{"compound": "HfPtP2Cl2", "space_group": "#10", "method": "GGA-PBEsol", "electronic density of states near the Fermi level (within about 0.2 eV) [states/eV per atom]": 0.276}
{"compound": "Sc2InYN4", "space_group": "#10", "method": "GGA-PBE", "effective mass of electrons [m0]": 0.29}
{"compound": "RuCoSi4", "space_group": "R-3m", "method": "GGA-PBE", "E_f [eV per atom]": -0.3}
{"compound": "WNb2C3", "space_group": "#164", "system": "at 10 GPa", "method": "CHGNet 0.3.0 (machine-learned potential)", "average volume per atom [Å3/atom]": 11}
{"compound": "CdAs2", "space_group": "I4122", "system": "+1% biaxial strain in the (001) plane", "method": "GGA-PBEsol", "remark": "doubtful: the gap is so narrow that the bands may be inverted", "hole effective mass (harmonic mean over directions) [m0]": 0.172, "observed": "unstrained CdAs2 (I4122): hole mass = 0.346 m_e (in the basal plane, cyclotron resonance)"}
{"compound": "ScGa3O6", "space_group": "#164", "method": "GGA-PBEsol", "density [g/cm³]": 5.473, "⟨dNN⟩ [Å]": 1.958, "cell length a [Å]": 3.218, "lattice constant c [Å]": 11.84, "d_avg (Ga site to first-shell neighbours) [Å]": 1.974}
{"compound": "InSbTe3", "space_group": "Immm", "system": "at 6 GPa", "method": "GGA-PBE", "remark": "doubtful", "electronic density of states near the Fermi level (within about 0.2 eV) [states/eV per atom]": 0.348}
{"compound": "K6TaNbSe16", "space_group": "C2", "system": "-1% biaxial strain in the (001) plane", "method": "HSE06@PBE", "theoretical band-gap energy [eV]": 1.6}
{"compound": "SnSi2O6", "space_group": "#21", "system": "at 2.5 GPa", "method": "rigid-ion Morse (force field)", "average volume per atom [Å3/atom]": 16}
{"compound": "HfWO5", "space_group": "#9", "method": "HSEsol", "theoretical minimum direct energy gap [eV]": 3.475}
{"compound": "SnGe3Se4", "space_group": "#6", "system": "+2% uniaxial strain along [100]", "method": "rev-vdW-DF2", "unit-cell parameter b [Å]": 3.926, "lattice constant c [Å]": 11.14, "density [g/cm³]": 5.475, "first-shell Sn bond distance (max.) [Å]": 2.808, "average lateral strain [%]": -0.586}
{"compound": "B2 MgAg", "space_group": "Pm-3m", "method": "revPBE", "electronic density of states near the Fermi level (within about 0.2 eV) [states/eV per atom]": 0.300, "⟨vF⟩ [10⁵ m/s]": 12.71}
{"compound": "chromium sulfide bromide", "space_group": "#59", "method": "r²SCAN+rVV10", "average volume per atom [Å3/atom]": 22}
{"compound": "SnPbSi2Ge4", "space_group": "Fmm2", "system": "-1.5% biaxial strain in the (001) plane", "method": "GGA-PBEsol", "average volume per atom [Å3/atom]": 25}
{"compound": "Ag3Sn", "space_group": "P-6m2", "system": "at 2.5 GPa", "method": "LDA", "average volume per atom [Å3/atom]": 18, "observed": "Ag3Sn (Pmmn) at ambient pressure: volume = 18.49 Å³/atom (diffraction)"}
{"compound": "VW3", "space_group": "Cmmm", "system": "+1% biaxial strain in the (001) plane", "method": "PBE+SOC", "electronic density of states near the Fermi level (within about 0.2 eV) [states/eV per atom]": 0.463}